{"formula": "Pd4PtAg4", "sg": "I4/mmm", "case": "-2% uniaxial strain along [001]", "xc": "DFT-r2SCAN", "avg. transverse strain εT [%]": 0.906}
{"formula": "Al1 Ga1 Ni1 Zn1", "sg": "P4mm", "xc": "DFT-PBEsol", "ρλ along the c-axis [10⁻¹⁶ Ω m²]": 15.27}
{"formula": "K2Cd2OSe2", "sg": "C2/m", "case": "-1.5% biaxial strain in the (010) plane", "xc": "DFT-HSE06", "theoretical direct band gap [eV]": 2.404, "strain energy Es [meV per atom]": 2.023, "⟨σ∥⟩ (tension positive) [GPa]": -0.851}
{"formula": "Co3 Fe6 Ge1 Si2", "sg": "C2/m", "xc": "DFT-PBEsol", "remark": "doubtful: it relaxed to a cell whose proportions differ from the given one's by over 8%", "volume [Å^3/atom]": 10.9}
{"formula": "Al1 Cu2 Ni1", "sg": "P4/mmm", "xc": "PBEsol+DMFT", "max. long-lived d moment (PM state) [Bohr magnetons]": 0.062, "largest instantaneous d-shell moment m_inst [Bohr magnetons]": 0.944, "quasiparticle mass enhancement": 1.161}
{"formula": "trigonal silver dicyanamide", "case": "+6.75% shear strain between [0001] and [11-20]", "xc": "TM", "strain energy Es [meV per atom]": 0.703, "stress in shear [GPa]": 0.235}
{"formula": "Fe2Sb", "sg": "P4/nmm", "xc": "N12", "density of electronic states g(E) within roughly 0.4 eV on either side of the Fermi level [states/eV per atom]": 1.002, "spin polarization around the Fermi energy [%]": -25.34, "largest single-site spin moment (m_max) [Bohr magnetons]": 2.077}
{"formula": "InAuI2", "sg": "C2/m", "case": "-1% uniaxial strain along [100]", "xc": "DFT-PBEsol", "remark": "doubtful: the gap is so narrow that the bands may be crossed or inverted", "theoretical direct band gap [eV]": 0.885}
{"formula": "Mo1 N3 Nb1 Zr1", "sg": "P3m1", "xc": "DFT-HSE06", "volume [Å^3/atom]": 10.7}
{"formula": "Mg1 Te4 Zn3", "sg": "P-4m2", "xc": "DD-r2SCANH", "theoretical direct band gap [eV]": 2.778, "observed": "Mg1 Te4 Zn3 (alloy, F-43m): band gap = 2.4 eV (UV-vis-NIR transmittance)"}
{"formula": "Mg1 S5 Zn4", "sg": "R3m", "xc": "DFT-PBEsol", "ΔHf [eV per atom]": -0.94}
{"formula": "Au1 Ga1 Y1 Zn2", "sg": "I-4m2", "xc": "DFT-HSE06", "density of electronic states g(E) within roughly 0.2 eV on either side of the Fermi level [states/eV per atom]": 0.416}
{"formula": "Cs1 K1 Li4 Rb2 Te4", "sg": "I4mm", "case": "-1.5% biaxial strain in the (001) plane", "xc": "DFT-r2SCAN", "strain energy Es [meV per atom]": 1.599, "⟨σ∥⟩ (tension positive) [GPa]": -0.525}
{"formula": "C1 Mn3 Pt1", "sg": "P-4m2", "case": "on the lattice of Mn3PtN", "xc": "DFT-PBEsol", "magnetic moment per atom [μB/atom]": 0.00}
{"formula": "Al1 Ta4 W3", "sg": "Pmmm", "xc": "optB86b-vdW", "volume [Å^3/atom]": 16.8}
{"formula": "Al1 Ca1 Ni3 Zn1", "sg": "P2/m", "case": "-1.5% uniaxial strain along [100]", "xc": "DFT-r2SCAN", "minimum optical phonon frequency ω_min at the Γ point (imaginary modes negative) [cm^-1]": 123.3}